Simulation summary

compound & symmetry & case & experiment & functional & remark & result \\
\hline
stannite CuZn2GaS4 & - & - & - & r²SCAN+rVV10 & - & D_calc 4.32 g/cm3; ΔE vs. competing phases 3 meV/atom; cohesive energy E_c 3.69 eV atom⁻¹ \\
orthorhombic CaNbO3 & - & - & - & GGA-PBEsol & - & D_calc 4.98 g/cm3; ΔE vs. competing phases 54 meV/atom; density of states at the Fermi energy 0.33 per eV per atom \\
AgHg2GaS4 & I-42m & bands: hse06, direction: fastest, kelvin: 300, field: 100, length: 50 & - & ensemble Monte Carlo (on r²SCAN's valleys corrected by HSE06) & - & electron v_d,max 1.92 10⁷ cm/s; field E at which electron v_d reaches 90% of v_max 28 kV/cm; electron peak-velocity field 37 kV/cm; (v_peak − v_d(2E_peak))/v_peak for electrons 29 %; electron drift velocity v_d at E = 100 kV/cm 1.14 10⁷ cm/s; average electron energy at 100 kV/cm 1.142 eV \\
Pt3Ag2 & R-3m & - & - & BEEF-vdW & - & cell volume per atom 16.7 Å^3/atom \\
BeZnSn2As4 & I-4 & - & - & r²SCAN & - & formation energy -0.25 eV atom⁻¹ \\
YZr15Si16 & Cm & Y in dilute solid solution & - & r²SCAN & - & enthalpy of solution of the dopant -1.35 eV; enthalpy of solution of the dopant at saturation 0.44 eV; ΔV per solute atom 6.7 Å³; solute-vacancy binding energy 0.09 eV \\
Zn2SnS4 & I-42m & - & - & r²SCAN+rVV10 & - & cell volume per atom 22.0 Å^3/atom \\
lithium zinc nitride (LiZnN) & F-43m & H in an interstitial position & - & a hydrogen-like model (on r²SCAN+rVV10's band mass) & a hydrogen-like estimate & ionisation energy of the defect's deepest level with respect to the nearer band edge (HSE06) 0.01 eV; HSE06 donor level of H_i below the conduction band minimum 0.01 eV \\
BaPdHf7O16 & P1 & - & - & r²SCAN0 & - & theoretical minimum direct band gap 4.26 eV; D_calc 9.33 g/cm3; ΔE vs. competing phases 112 meV/atom \\
Bi12GeO20 & I23 & - & - & HSE & - & minimum vertical separation between the two lowest conduction bands near the CBM (HSE06, up to 5 eV) 0.00 eV \\
InAlSb2 & P-4m2 & - & - & r²SCAN+rVV10 & - & D_calc 5.04 g/cm3; ΔE vs. competing phases 8 meV/atom; cohesive energy E_c 3.21 eV atom⁻¹ \\
(110)-oriented A15 V3As surface & - & - & - & r²SCAN & - & surface energy σ 2.34 J m⁻² \\
NiInO3 & Pnma & (121) surface & - & r²SCAN & - & surface energy σ 1.25 J m⁻² \\
As4Te3S3 & Pmc21 & - & - & r²SCAN+rVV10 & - & magnetic moment 0.00 Bohr magnetons per atom \\
chalcopyrite zinc germanium diarsenide & - & - & band gap = 1.15 eV (chalcopyrite, at Γ), band gap = 1.15 eV & HSE & - & theoretical minimum direct band gap 1.11 eV; theoretical band gap with SOC 1.02 eV \\
(010)-oriented Th2CoC surface & Cmcm & - & - & RPBE & on the Th side of (010), nearest to Co and Th & activation barrier E_a for N2(ads) dissociation calculated with the RPBE functional 0.62 eV; dissociative adsorption barrier of gas-phase N2 (RPBE) 0.33 eV \\
K2Cd2O3 & P21/c & - & volume = 18.24 Å³/atom (diffraction) & r²SCAN & - & cell volume per atom 18.2 Å^3/atom \\
(10-11)-oriented Sr4HfO6 surface & R-3c & - & - & r²SCAN & - & surface energy σ 1.04 J m⁻² \\
stannite Cu2CdSnS4 & I-42m & (001) surface & - & r²SCAN+rVV10 & - & surface energy σ 0.48 J m⁻² \\
Bi2SiO5 & Cmc21 & wavelength: 589 & - & HSE06 with independent particles, at 589 nm & - & sub-direct-gap refractive index at 589 nm calculated with the HSE06 hybrid functional 2.12; Δn at 589 nm (HSE06 bands, for hν < direct E_g) 0.070 \\
Be2GeSiN4 & Pc & - & - & r²SCAN & - & bulk elastic modulus 222 GPa \\
Fe6Ga2B & Fm-3m & - & - & r²SCAN & - & D_calc 7.62 g/cm3; ΔE vs. competing phases 145 meV/atom; cohesive energy E_c 4.45 eV atom⁻¹; density of states at the Fermi energy 0.81 per eV per atom \\
HfTaGe & Pnma & - & - & r²SCAN+rVV10 & - & G 102 GPa; Young modulus 256 GPa \\
Ba2Ti6O13 & C2/m & - & - & r²SCAN+U & - & maximum local moment m_max 0.48 μ_B; saturation magnetisation μ_0M_s 0.00 T; energy by which FM order is favored over the best competing order -62 meV per magnetic atom \\